DFT results

Crystal; Space group; Case; Functional; Remark; Result; observed
Ni₂CoRu; Cc, monoclinic; uniaxially strained by +2.4% along [100]; LDA; -; "density of states N(E) averaged over approximately EF ± 0.2 eV 1.589 states/eV per atom; spin polarization ratio near the Fermi energy -28.21 %; max. atomic spin moment ms 1.470 μ_B"; -
hexagonal close-packed Ag; -; -3% isotropic strain within the (0001) plane; LDA; -; theoretical band gap 0.00 eV; unstrained Ag (Fm-3m): band gap = 0 eV (a metal, no gap)
Na6LiCuS4; C2/m; -; PBEsol; -; "mass density 2.091 g/cm³; mean nearest-neighbour distance 2.482 Å; unit cell dimension a 13.64 Å; length of lattice vector b 6.824 Å; lattice constant c 6.309 Å; β (conventional cell) 114.4 degrees"; -
In₆TeSe₃S₂; -; 2D slab; PBEsol; -; theoretical min. direct gap 1.652 eV; -
ordered HfS₁.₅Se₀.₅; -; 2D slab; PBE; -; VBM depth below vacuum 5.89 eV; -
GeSi3C3Sn; R3m; -; PET-OMAD-S (machine-learned potential); -; lowest q = 0 optical phonon frequency ν_opt (minus sign if imaginary) 87.89 cm^-1; -
GaAlIn₂O₆; R3, rhombohedral; -; LDA; -; hole effective mass (harmonic mean over directions) 1.732 m0; -
SnLiNO; Pca2₁, orthorhombic; -; PBE+D3(BJ); -; ΔHf -0.94 eV atom⁻¹; -
InLiTl₂Cl₆; P4/mmm, tetragonal; -; PBE; doubtful: it includes the strain energy of another functional's geometry; ΔHf -1.22 eV atom⁻¹; -
Al₄Ni₂CoRu; Pmmm, orthorhombic; -; PBE; -; magnetic moment per atom 0.02 μB per atom; -
Au₂S₃I; R3̄m, rhombohedral; -; PBEsol; -; "mass density 7.264 g/cm³; mean nearest-neighbour distance 2.526 Å; unit cell dimension a 7.479 Å; lattice constant c 17.47 Å; mean distance d_avg of the 3 nearest atoms from the S site 2.418 Å"; -
rutile VO₂; -; -; PBE; -; "density of states N(E) averaged over approximately EF ± 0.2 eV 0.512 states/eV per atom; spin polarization ratio near the Fermi energy 96.56 %; max. atomic spin moment ms 0.839 μ_B"; -
NbTaO₅; Pm, monoclinic; -; r2SCAN; -; "minimum first-shell distance around Ta 1.929 Å; distance from tantalum to the furthest atom in its first coordination sphere 2.174 Å"; -
BiTiSc₂O₆; R3, rhombohedral; +2.4% isotropic strain within the (112̄0) plane; MACE-MPA-0 (machine-learned potential); -; "ΔE vs. the undeformed cell 8.153 meV atom⁻¹; mean biaxial stress (tension positive) 4.223 GPa"; -
Sn₄Ni₃; C2/m, monoclinic; -3% isotropic strain within the (100) plane; LDA; -; "density of states N(E) averaged over approximately EF ± 0.2 eV 0.353 states/eV per atom; ΔE vs. the undeformed cell 21.51 meV atom⁻¹; mean biaxial stress (tension positive) -6.891 GPa"; -
SnC; P3m1; -; MACE-MPA-0 (machine-learned potential); -; V/N 16.2 Å³/atom; -
VMoI6; P-31m; -; RPBE; -; "density of states N(E) averaged over approximately EF ± 0.2 eV 0.553 states/eV per atom; spin polarization ratio near the Fermi energy 65.07 %; max. atomic spin moment ms 1.836 μ_B"; -
ZnSiPBi; R3m; at 1.5 GPa; PBE; -; "unit cell dimension a 4.014 Å; lattice constant c 21.00 Å; mass density 5.668 g/cm³; mean nearest-neighbour distance 2.435 Å; minimum first-shell distance around P 2.328 Å; distance from phosphorus to the furthest atom in its first coordination sphere 2.412 Å"; -
PbSiC₂; P4̄m2, tetragonal; -; PBEsol; -; "unit cell dimension a 3.363 Å; lattice constant c 4.851 Å; mass density 7.849 g/cm³; mean nearest-neighbour distance 2.009 Å"; -
ordered In₀.₇₅Ga₀.₂₅; Cmmm, orthorhombic; -; PET-OMat-S (machine-learned potential); -; "modulus of rigidity (Hill average) 6.97 GPa; E_VRH 19.80 GPa; Poisson's ratio (Hill) 0.420; longitudinal sound speed in the polycrystalline material 2.732 km/s; transverse acoustic velocity vT in polycrystalline form 1.012 km/s; elastic Debye temperature θD 116.6 K"; -
Na3WN3; Cc; -; r2SCAN; -; theoretical min. direct gap 2.046 eV; -
Bi₆YNa; P4/mmm, tetragonal; under 4.5 GPa; PBEsol; -; (V − V0)/V0 -7.005 %; -
Lu₃GaO₆; R3, rhombohedral; -; r2SCAN; -; CBM effective mass 0.38 m0; -
Ti₂ZrBa₃O₉; P4/mmm, tetragonal; +1.5% isotropic strain within the (100) plane; PBEsol; -; theoretical band gap 1.76 eV; -
Hf₂FeNaF₁₁; C2/m, monoclinic; -; PBE+U; -; ΔHf -3.76 eV atom⁻¹; -
In₃N₂P; P3m1, trigonal; -; PBEsol; -; ΔHf 0.06 eV atom⁻¹; -
TiNbN₂; P6̄m2, hexagonal; same cell size and shape as HfTiN₂; PBE; -; "density of states N(E) averaged over approximately EF ± 0.2 eV 0.565 states/eV per atom; mean Fermi velocity ⟨vF⟩ 3.428 10⁵ m/s"; -
HgCl; I4/mmm; +2% biaxial strain in the (100) plane, other dimensions held; rev-vdW-DF2; doubtful; hole effective mass (harmonic mean over directions) 1.196 m0; -
ordered Ge₀.₄Si₀.₆; C2/m, monoclinic; +2% isotropic strain within the (001) plane; PET-MAD-S 1.6 (machine-learned potential); -; "ΔE vs. the undeformed cell 7.994 meV atom⁻¹; mean biaxial stress (tension positive) 2.937 GPa"; -
B1 LaAs; -; under 2 GPa; r2SCAN; -; V/N 29.0 Å³/atom; LaAs (Fm-3m) at ambient pressure: volume = 29.09 Å³/atom (diffraction)
Ga₁₂P₆As₃BiSb₂; P1, triclinic; -; r2SCAN; doubtful: it includes the strain energy of another functional's geometry; ΔHf -0.34 eV atom⁻¹; -
ordered In₀.₅Al₁.₅O₃; Cm, monoclinic; (100)-plane biaxial strain: -2.25%, cell clamped out of plane; PBEsol; -; "hole effective mass (harmonic mean over directions) 2.574 m0; ΔE vs. the undeformed cell 15.65 meV atom⁻¹; mean biaxial stress (tension positive) -10.55 GPa"; -